DFT results

formula & space group & system & functional & result & experiment \\
\hline
Co2B & I4/mcm & - & r2SCAN & lattice parameter a 4.921 Å; c-axis length 4.261 Å & a = 5.015, c = 4.22 Å (tetragonal) \\
SbTe & P-3m1 & I$_{\mathrm{Te}}$ (site 2 of 3), 1 in 24 & rev-vdW-DF2 & lattice parameter a 4.365 Å; c-axis length 23.60 Å; mean distance between the dopant and its 6 nearest neighbours 3.297 Å; lattice volume change on a per-atom basis 0.424 % & - \\
Hf$_4$Co$_7$Ge$_6$ & Im-3m & Ir$_{\mathrm{Co}}$ (6-fold site), 1 in 14 & r2SCAN & lattice parameter a 7.804 Å; mean distance between the dopant and its 6 nearest neighbours 2.539 Å; lattice volume change on a per-atom basis 0.942 % & - \\
RbKPb$_2$I$_6$ & R3 & Se$_{\mathrm{I}}$ (site 1 of 2), 1 in 18 & r2SCAN & lattice parameter a 8.678 Å; c-axis length 21.70 Å; mean distance between the dopant and its 4 nearest neighbours 3.172 Å; lattice volume change on a per-atom basis -1.966 % & - \\
Mn$_2$AlCoC$_4$ & C2 & - & PBEsol & lattice parameter a 6.160 Å; unit cell dimension b 8.575 Å; c-axis length 4.354 Å; mass density 4.977 g/cm3; mean nearest-neighbour (NN) spacing 1.853 Å; avg. distance from Al to its 4 NNs 2.013 Å & - \\
LaRu$_2$Zn$_2$C & P4/mmm & - & r2SCAN & lattice parameter a 4.112 Å; c-axis length 5.619 Å & - \\
BeP$_2$ & C2/c & Li$_{\mathrm{Be}}$ (site 2 of 2), 1 in 8 & r2SCAN & lattice parameter a 10.04 Å; unit cell dimension b 10.05 Å; c-axis length 8.099 Å; mean distance between the dopant and its 4 nearest neighbours 2.304 Å; lattice volume change on a per-atom basis 2.385 % & - \\
V$_3$Al & Pm-3n & - & PBEsol & lattice parameter a 4.752 Å & a = 4.83 Å (X-ray powder diffraction) \\
Tl$_2$InTiCl$_6$ & R-3 & S$_{\mathrm{Cl}}$, 1 in 18 & r2SCAN & lattice parameter a 7.838 Å; c-axis length 16.42 Å; average nearest-neighbor distance at the doped site 2.180 Å; lattice volume change on a per-atom basis -0.310 % & - \\
B3 MgTe & - & - & r2SCAN & lattice parameter a 6.460 Å; mass density 3.742 g/cm3; mean nearest-neighbour (NN) spacing 2.797 Å; avg. distance from Mg to its 4 NNs 2.797 Å & a = 6.42 Å (zincblende); MgTe (β, wurtzite, P63mc): density 3.81 g/cm³ \\
Mg$_5$TiIr$_6$ & - & (001) film, about 13 Å thick ({110} on the underlying cubic axes) & PBEsol & lattice parameter a 4.340 Å; unit cell dimension b 6.190 Å; mean nearest-neighbour (NN) spacing 2.608 Å; thickness d from the bottommost to the topmost atom 11.49 Å & - \\
FePd$_3$ & C2/m & Cd$_{\mathrm{Pd}}$ (site 3 of 3), 1 in 24 & r2SCAN & lattice parameter a 5.525 Å; unit cell dimension b 5.526 Å; c-axis length 8.094 Å; mean distance between the dopant and its 12 nearest neighbours 2.774 Å; lattice volume change on a per-atom basis 0.899 % & - \\
wurtzite BeO & - & Ni$_{\mathrm{Be}}$, 1 in 36 & r2SCAN & lattice parameter a 2.709 Å; c-axis length 4.388 Å; mean distance between the dopant and its 4 nearest neighbours 1.877 Å; lattice volume change on a per-atom basis 1.775 % & - \\
Cd2ZnSe3 & P31m & S substituting for Se (next to 3 Cd and 1 Zn), 1 in 18 & r2SCAN & lattice parameter a 7.290 Å; c-axis length 6.906 Å; mean distance between the dopant and its 4 nearest neighbours 2.491 Å; lattice volume change on a per-atom basis -0.734 % & - \\
HfSnO4 & Pmn21 & - & r2SCAN & lattice parameter a 3.204 Å; unit cell dimension b 9.588 Å; c-axis length 4.798 Å & - \\
ScRhCoSi2 & I-4m2 & - & r2SCAN & lattice parameter a 3.861 Å; c-axis length 9.709 Å; mass density 6.034 g/cm3; mean nearest-neighbour (NN) spacing 2.435 Å; minimum interatomic distance 2.301 Å & - \\
Cr$_{23}$C$_6$ & Fm-3m & S$_{\mathrm{C}}$, 1 in 6 & r2SCAN & lattice parameter a 10.57 Å; mean distance between the dopant and its 8 nearest neighbours 2.211 Å; lattice volume change on a per-atom basis 2.694 % & - \\
FePt$_3$ & P4/mmm & Sn$_{\mathrm{Pt}}$ (site 2 of 2), 1 in 24 & r2SCAN & lattice parameter a 3.924 Å; c-axis length 3.846 Å; mean distance between the dopant and its 12 nearest neighbours 2.792 Å; lattice volume change on a per-atom basis 1.048 % & - \\
Y$_5$Si$_3$ & P6$_3$/mcm & Ti$_{\mathrm{Si}}$, 1 in 12 & r2SCAN & lattice parameter a 8.497 Å; c-axis length 6.377 Å; mean distance between the dopant and its 11 nearest neighbours 3.207 Å; lattice volume change on a per-atom basis 1.025 % & - \\
BaCuN & P4$_2$/mmc & Mg$_{\mathrm{Cu}}$, 1 in 8 & r2SCAN & lattice parameter a 3.813 Å; c-axis length 8.203 Å; mean distance between the dopant and its 2 nearest neighbours 1.974 Å; lattice volume change on a per-atom basis 1.964 % & - \\
YAgS2 & P3m1 & Cd substituting for Ag, 1 in 9 & r2SCAN & lattice parameter a 4.019 Å; c-axis length 6.697 Å; mean distance between the dopant and its 4 nearest neighbours 2.577 Å; lattice volume change on a per-atom basis 0.255 % & - \\
N$_5$S$_5$Cl & C2/c & C$_{\mathrm{N}}$ (site 1 of 3), 1 in 20 & r2SCAN+D3(BJ) & lattice parameter a 7.972 Å; unit cell dimension b 14.21 Å; c-axis length 7.184 Å; mean distance between the dopant and its 2 nearest neighbours 1.620 Å; lattice volume change on a per-atom basis 0.421 % & - \\
1T-TiSe$_2$ & - & - & r2SCAN+D3(BJ) & lattice parameter a 3.534 Å; c-axis length 6.048 Å & a = 3.534 Å \\
NbW$_3$S$_7$Se & Cm & Cl$_{\mathrm{S}}$ (site 4 of 7), 1 in 14 & r2SCAN+D3(BJ) & lattice parameter a 25.41 Å; unit cell dimension b 3.225 Å; c-axis length 5.582 Å; mean distance between the dopant and its 3 nearest neighbours 2.493 Å; lattice volume change on a per-atom basis 0.210 % & - \\